Calculated properties

formula & symmetry & case & measured & method & remark & result \\
\hline
spinel MgGa$_2$O$_4$ & Fd$\bar{3}$m & biaxial ε$_∥$ = -2%, (001) plane & unstrained MgGa2O4 (alloy, Fd-3m): highest zone-centre phonon 744 cm⁻¹ (Raman) & PBEsol & without LO-TO splitting & highest optical phonon frequency at Γ 693 cm^-1 \\
SnZnTe$_2$ & - & free-standing 2D crystal, in-plane strain: +3%, biaxial & - & PBEsol & - & avg. NN distance r$_{NN}$ 2.719 Å; thickness between the outermost atoms 4.866 Å; shortest Sn nearest-neighbour distance 2.737 Å; longest Sn–neighbour distance in the first coordination sphere 2.947 Å \\
MoSn$_3$S$_8$ & R$\bar{3}$m & biaxial ε$_∥$ = -3.6%, (11$\bar{2}$0) plane & - & RPBE & doubtful: the run may have ended in a false, metastable or unconverged electronic or spin state & total magnetic moment per atom 0.00 Bohr magnetons per atom \\
Gd$_2$CoNi$_2$Si$_6$ & P2/m & - & - & PBE+U & - & formation enthalpy -0.43 eV/atom \\